First-principles data

According to r²SCAN, a (1 0 0)-oriented surface of FeCoB2 [#119] (film 5.8 angstroms in thickness) (remark: doubtful: it includes the strain energy of another functional's geometry) has an E_surf of 3.32 J/m2. At the PBE+D3 level, CsRbO6Cl2 [#160] (remark: doubtful: it relaxed to a cell whose proportions differ from the given one's by over 8%) shows a transverse elastic wave velocity in the polycrystal of 1.793 km/s and a Debye temperature derived from elastic moduli of 224.0 K. In the lab, Mg0.5Zn0.5O (alloy) shows a band gap of 4.5 eV (film, metastable solid solution). According to r²SCAN, the neutral Mg vacancy (V_Mg) in MgZnO2 [#115] (supercell of 64 atoms) has a theoretical largest eigenvalue gap in the neighborhood of the Fermi level of 2.255 eV and a theoretical HOMO-LUMO energy gap ΔEHL of 0.000 eV. According to r²SCAN, the neutral Sc vacancy (V_Sc) in ScInN2 [#166] (supercell of 28 atoms) has an average outward displacement of the defect's nearest neighbors of 0.172 angstrom and a maximum change in position of a host atom of 0.173 angstrom. According to GGA-PBE, a Ge-on-Al substitution (Ge_Al) in chalcopyrite AgAlS2 (1-in-8 replacement) (remark: doubtful: the moment doesn't fit the electron count, so bands are partly filled on this k-mesh) has a total magnetic moment per cell of 0.776 μ_B and a highest spin magnetic moment among all atomic sites of 0.130 μ_B. According to WC, a (1 0 0)-oriented surface of orthorhombic BiF3 (film 9.8 angstroms in thickness) has an EA of 3.06 eV. According to GGA-PBEsol, a (11-20)-oriented surface of GaInPSb [#160] (film 8.5 angstroms in thickness) has an ionisation energy of 4.88 eV. At the MACE-MPA-0 (machine-learned potential) level, a neutral Hf-on-Mo antisite in Ti2HfMoC4 [P2/m] (32-atom cell, from the pure elements) shows a ΔEf of -1.78 eV. At the GGA-PBEsol level, N substituting for O (next to 2 Zr) in Ba2HfZrO6 [P4/mmm] (1 in 18) shows a length of lattice vector a of 4.180 angstrom, a unit cell dimension c of 8.370 angstrom, an average nearest-neighbor distance at the 2-coordinate dopant site of 2.142 angstrom and a volumetric strain based on volume per atom of 0.638 %. Measurements on MgSiN2 (Pna21) find a smallest direct gap of 6.35 eV (film, optical transmittance). According to PBE0@PBE, a (1 0 0)-oriented surface of orthorhombic MgSiN2 [#33] (film 8.0 angstroms in thickness) has a theoretical smallest valence-to-conduction band gap at the same k-point of 4.195 eV. According to rigid-ion Morse (force field), Ti2SnO6 [C222] has an arithmetic mean of the Voigt and Reuss shear moduli of 12.92 GPa, a Young's modulus (Voigt–Reuss–Hill average) of 36.85 GPa and a maximum phonon frequency at Γ (simulation cell) of 947.1 cm⁻¹. According to GGA-PBEsol, MgCdSe2 [#8] has a cell volume per atom of 27.1 Å3/atom.